{"compound": "BiCrO3", "space_group": "R3c", "method": "DFT (r2SCAN)", "remark": "not the ground state", "crystal density [g cm⁻³]": 8.559, "average distance from each atom to its closest neighbor [Å]": 2.051, "lattice constant a [Å]": 5.536, "lattice parameter c [Å]": 13.55, "Cr-site bond length averaged over the 6 nearest neighbours [Å]": 2.001, "measured": "BiCrO3 (perovskite, C2/c): density = 8.715 g/cm³ (from unit-cell volume)"}
{"compound": "Ru3Al4", "space_group": "R-3m", "method": "DFT (r2SCAN)", "crystal density [g cm⁻³]": 6.623, "average distance from each atom to its closest neighbor [Å]": 2.514, "lattice constant a [Å]": 4.200, "lattice parameter c [Å]": 20.24, "mean distance between the Ru site and its first-shell neighbors [Å]": 2.699}
{"compound": "ZrV2SeS5", "space_group": "Cm", "method": "r²SCAN+rVV10", "crystal density [g cm⁻³]": 4.029, "average distance from each atom to its closest neighbor [Å]": 2.393, "lattice constant a [Å]": 5.878, "lattice parameter b [Å]": 10.44, "lattice parameter c [Å]": 5.809, "conventional unit cell angle β [degrees]": 90.02}
{"compound": "HoFe3Cu2", "space_group": "P6/mmm", "method": "DFT (PBEsol)", "crystal density [g cm⁻³]": 9.259, "average distance from each atom to its closest neighbor [Å]": 2.494, "lattice constant a [Å]": 4.817, "lattice parameter c [Å]": 4.101, "Fe-site bond length averaged over the 8 nearest neighbours [Å]": 2.443}
{"compound": "BeAu2F4", "space_group": "I-42m", "method": "DFT (r2SCAN)", "crystal density [g cm⁻³]": 7.890, "average distance from each atom to its closest neighbor [Å]": 1.809, "lattice constant a [Å]": 6.060, "lattice parameter c [Å]": 5.489, "Au-site bond length averaged over the 4 nearest neighbours [Å]": 2.442}
{"compound": "Nb2Ru", "space_group": "I4/mcm", "method": "DFT (r2SCAN)", "crystal density [g cm⁻³]": 9.208, "average distance from each atom to its closest neighbor [Å]": 2.689, "lattice constant a [Å]": 6.183, "lattice parameter c [Å]": 5.413, "Ru-site bond length averaged over the 10 nearest neighbours [Å]": 2.692}
{"compound": "Ga2In2P3As", "space_group": "I-4m2", "method": "hybrid DFT (HSE06)", "crystal density [g cm⁻³]": 4.718, "average distance from each atom to its closest neighbor [Å]": 2.442, "lattice constant a [Å]": 8.116, "lattice parameter c [Å]": 11.48}
{"compound": "PdCuO2", "space_group": "R-3m", "method": "DFT (r2SCAN)", "crystal density [g cm⁻³]": 7.561, "average distance from each atom to its closest neighbor [Å]": 1.959, "lattice constant a [Å]": 2.929, "lattice parameter c [Å]": 17.91, "Cu-site bond length averaged over the 6 nearest neighbours [Å]": 1.982}
{"compound": "BaMnSb2O8", "space_group": "C2/m", "method": "hybrid DFT (HSE06)", "crystal density [g cm⁻³]": 5.065, "average distance from each atom to its closest neighbor [Å]": 1.939, "lattice constant a [Å]": 8.454, "lattice parameter b [Å]": 5.579, "lattice parameter c [Å]": 7.850, "conventional unit cell angle β [degrees]": 93.13}
{"compound": "BaCa2Cu2In2", "space_group": "R-3m", "method": "DFT (r2SCAN)", "crystal density [g cm⁻³]": 4.637, "average distance from each atom to its closest neighbor [Å]": 2.966, "lattice constant a [Å]": 4.672, "lattice parameter c [Å]": 32.64, "In-site bond length averaged over the 3 nearest neighbours [Å]": 2.697}
{"compound": "C15 CaNi2", "space_group": "Fd-3m", "method": "DFT (PBEsol)", "crystal density [g cm⁻³]": 5.927, "average distance from each atom to its closest neighbor [Å]": 2.642, "lattice constant a [Å]": 7.067, "Ca-site bond length averaged over the 16 nearest neighbours [Å]": 2.962, "measured": "a = 7.251 Å (cubic Laves phase, powder, X-ray diffraction)"}
{"compound": "HfMn2P2", "space_group": "I4/mmm", "method": "DFT (PBEsol)", "crystal density [g cm⁻³]": 9.133, "average distance from each atom to its closest neighbor [Å]": 2.327, "lattice constant a [Å]": 3.794, "lattice parameter c [Å]": 8.851, "Hf-site bond length averaged over the 16 nearest neighbours [Å]": 2.914}
{"compound": "ThRhAs", "space_group": "P-43m", "method": "DFT (r2SCAN)", "crystal density [g cm⁻³]": 10.04, "average distance from each atom to its closest neighbor [Å]": 2.696, "lattice constant a [Å]": 6.472}
{"compound": "C2N2O6Se2", "space_group": "C2/c", "method": "HSE06+D3", "crystal density [g cm⁻³]": 2.911, "average distance from each atom to its closest neighbor [Å]": 1.436, "lattice constant a [Å]": 7.091, "lattice parameter b [Å]": 8.164, "lattice parameter c [Å]": 12.15, "conventional unit cell angle β [degrees]": 97.00}
{"compound": "Rh7Co", "space_group": "Fm-3m", "method": "DFT (PBEsol)", "remark": "not the ground state", "crystal density [g cm⁻³]": 12.22, "average distance from each atom to its closest neighbor [Å]": 2.655, "lattice constant a [Å]": 7.509, "Rh-site bond length averaged over the 12 nearest neighbours [Å]": 2.655}
{"compound": "Fe4Ni2GaGe", "space_group": "P-4m2", "method": "DFT (r2SCAN)", "crystal density [g cm⁻³]": 8.547, "average distance from each atom to its closest neighbor [Å]": 2.475, "lattice constant a [Å]": 4.052, "lattice parameter c [Å]": 5.718, "Ge-site bond length averaged over the 8 nearest neighbours [Å]": 2.474}
{"compound": "ErAgSn", "space_group": "P-62m", "method": "DFT (PBEsol)", "crystal density [g cm⁻³]": 9.510, "average distance from each atom to its closest neighbor [Å]": 2.922, "Sn-site bond length averaged over the 9 nearest neighbours [Å]": 2.997}
{"compound": "V7Cu", "space_group": "I4/mmm", "method": "DFT (r2SCAN)", "crystal density [g cm⁻³]": 6.687, "average distance from each atom to its closest neighbor [Å]": 2.533, "lattice constant a [Å]": 4.176, "lattice parameter c [Å]": 11.97, "Cu-site bond length averaged over the 8 nearest neighbours [Å]": 2.585}
{"compound": "CoN", "space_group": "P63mc", "method": "DFT (r2SCAN)", "crystal density [g cm⁻³]": 6.434, "average distance from each atom to its closest neighbor [Å]": 1.817, "lattice constant a [Å]": 2.903, "lattice parameter c [Å]": 5.158, "smallest separation between any cobalt atom and another atom [Å]": 1.817}
{"compound": "HfCl2", "space_group": "Fmm2", "method": "HSE06+D3", "crystal density [g cm⁻³]": 6.558, "average distance from each atom to its closest neighbor [Å]": 2.558, "lattice constant a [Å]": 3.308, "lattice parameter b [Å]": 13.35, "lattice parameter c [Å]": 5.719, "Hf-site bond length averaged over the 6 nearest neighbours [Å]": 2.559}
{"compound": "TlInAl2Po4", "space_group": "P4/mcc", "method": "hybrid DFT (HSE06)", "crystal density [g cm⁻³]": 7.540, "average distance from each atom to its closest neighbor [Å]": 2.924, "lattice constant a [Å]": 8.757, "lattice parameter c [Å]": 6.945}
{"compound": "half-Heusler ErNiBi", "method": "DFT (PBEsol)", "crystal density [g cm⁻³]": 11.09, "average distance from each atom to its closest neighbor [Å]": 2.766, "lattice constant a [Å]": 6.387, "Er-site bond length averaged over the 4 nearest neighbours [Å]": 2.766, "measured": "a = 6.386 Å (polycrystal, powder X-ray diffraction)"}
{"compound": "CoNi3Pd4", "space_group": "R3m", "method": "DFT (r2SCAN)", "crystal density [g cm⁻³]": 10.47, "average distance from each atom to its closest neighbor [Å]": 2.566, "lattice constant a [Å]": 2.671, "lattice parameter c [Å]": 50.89, "Pd-site bond length averaged over the 12 nearest neighbours [Å]": 2.672}
{"compound": "BaNa2GeSSe3", "space_group": "P1", "method": "hybrid DFT (HSE06)", "crystal density [g cm⁻³]": 3.958, "average distance from each atom to its closest neighbor [Å]": 2.528, "lattice constant a [Å]": 6.433, "lattice parameter b [Å]": 6.504, "lattice parameter c [Å]": 6.740, "Na-site bond length averaged over the 5 nearest neighbours [Å]": 3.031}
{"compound": "SiZr2N", "space_group": "Immm", "method": "DFT (r2SCAN)", "crystal density [g cm⁻³]": 5.938, "average distance from each atom to its closest neighbor [Å]": 2.071, "lattice constant a [Å]": 3.342, "lattice parameter b [Å]": 3.706, "lattice parameter c [Å]": 10.14, "Si-site bond length averaged over the 2 nearest neighbours [Å]": 1.853}
{"compound": "Zr4InGa", "space_group": "C2/m", "method": "DFT (r2SCAN)", "crystal density [g cm⁻³]": 7.091, "average distance from each atom to its closest neighbor [Å]": 2.982, "lattice constant a [Å]": 10.60, "lattice parameter b [Å]": 3.294, "lattice parameter c [Å]": 7.943, "conventional unit cell angle β [degrees]": 111.9}
{"compound": "TiNb2S2Se4", "space_group": "P3m1", "method": "r²SCAN+D3(BJ)", "crystal density [g cm⁻³]": 5.221, "average distance from each atom to its closest neighbor [Å]": 2.546, "lattice constant a [Å]": 3.417, "Nb-site bond length averaged over the 6 nearest neighbours [Å]": 2.589}
{"compound": "Sc2S2Se", "space_group": "R-3m", "method": "rev-vdW-DF2", "crystal density [g cm⁻³]": 3.483, "average distance from each atom to its closest neighbor [Å]": 2.551, "lattice constant a [Å]": 3.771, "lattice parameter c [Å]": 27.05, "Sc-site bond length averaged over the 6 nearest neighbours [Å]": 2.656}
{"compound": "Mg2AuCu3", "space_group": "R-3m", "method": "DFT (r2SCAN)", "crystal density [g cm⁻³]": 7.955, "average distance from each atom to its closest neighbor [Å]": 2.632, "lattice constant a [Å]": 4.929, "lattice parameter c [Å]": 12.98, "Au-site bond length averaged over the 6 nearest neighbours [Å]": 2.590}
{"compound": "ZrNb2Si3Ge3", "space_group": "C2", "method": "DFT (r2SCAN)", "crystal density [g cm⁻³]": 6.695, "average distance from each atom to its closest neighbor [Å]": 2.642, "lattice constant a [Å]": 4.967, "lattice parameter b [Å]": 8.538, "lattice parameter c [Å]": 6.775, "conventional unit cell angle β [degrees]": 90.01}
{"compound": "TaPt6Pb", "space_group": "Amm2", "method": "DFT (r2SCAN)", "crystal density [g cm⁻³]": 19.61, "average distance from each atom to its closest neighbor [Å]": 2.748, "lattice constant a [Å]": 8.000, "lattice parameter b [Å]": 5.703, "lattice parameter c [Å]": 17.35}
{"compound": "MoPd3", "space_group": "P63/mmc", "method": "DFT (PBEsol)", "crystal density [g cm⁻³]": 11.82, "average distance from each atom to its closest neighbor [Å]": 2.682, "lattice constant a [Å]": 5.446, "lattice parameter c [Å]": 4.540, "Pd-site bond length averaged over the 12 nearest neighbours [Å]": 2.745}